Calculated properties

Within PBEsol, Tl2SbBi in P4/mmm (+1% uniaxial strain along [001]) is found to have a mean transverse normal strain of -0.317 %. PbGaTa6 in Pm-3 was studied in MACE-MPA-0 (machine-learned potential), where its volume per atom equals 18 Å³/atom. Within PBE0, 4H diamond (C) in P63/mmc is found to have a computed min. direct gap of 7.583 eV. As measured, C (diamond, Fd-3m) has a smallest direct gap of 7.12 eV (single crystal, 133 K, reflectance). Within PBE, WC-type NbN in P-6m2 (-2.4% biaxial strain in the (10-10) plane) is found to have an electronic density of states near the Fermi level (within about 0.2 eV) of 0.120 states/eV per atom, an energy relative to the unstrained structure of 29.54 meV per atom and a mean in-plane stress (negative in compression) of -18.54 GPa. Within PBEsol, Ga2Ni3Ti3B in Amm2 (+2% biaxial strain in the (001) plane, other dimensions held) is found to have an electronic density of states near the Fermi level (within about 0.2 eV) of 0.797 states/eV per atom, an energy relative to the unstrained structure of 9.105 meV per atom and a mean in-plane stress (negative in compression) of 5.576 GPa. Within LDA, WZrSSe3 in P3m1 (remark: doubtful) is found to have an electronic density of states near the Fermi level (within about 0.2 eV) of 0.230 states/eV per atom. Ta2TiPbSe8 in Cm (+2.4% biaxial strain in the (001) plane) was studied in PBEsol, where its volume per atom equals 27 Å³/atom. Within rigid-ion Morse (force field), LiNbO3-type MgSiO3 is found to have a C44 of 77.38 GPa, a ν (Hill average) of 0.305, an aggregate compressional wave velocity V_P of 9.424 km s⁻¹, an aggregate shear-wave velocity V_S of 4.992 km s⁻¹ and a Θ_D (elastic) of 801.6 K. When MgSiO3 (Pbca) is measured, the Poisson's ratio is 0.215 (295 K, Voigt-Reuss-Hill average of measured elastic constants) and the Debye temperature is 732 K (single crystal, from elastic constants, mean sound speed from measured single-crystal elastic constants). When MgSiO3 (perovskite, Pnma) is measured, the longitudinal speed of sound is 10.93 km/s (isotropic aggregate value) and the transverse speed of sound is 6.69 km/s (298 K).